formula; symmetry; system; method; result; experimental value
cuprite-type Ag2O; Pn-3m; -; GW (G₀W₀@PBE); computed E_gap 1.02 eV; band gap = 1.2 eV (300 K)
Fe3 Pt3 Sc1 Ta1; P-4m2; -1% (001) biaxial strain; PET-OMat-S (machine-learned potential); "strain energy 2.188 meV/atom; mean biaxial stress (tension positive) -2.422 GPa"; -
Al1 O3 Sc1; Cm; -; DFT (LDA); volume per atom 10.4 Å^3/atom; Al1 O3 Sc1 (Pnma): volume = 9.30 Å³/atom (293 K, diffraction)
face-centered cubic Pt; -; -; DFT-PBEsol; volume per atom 15.0 Å^3/atom; volume = 15.08 Å³/atom (diffraction)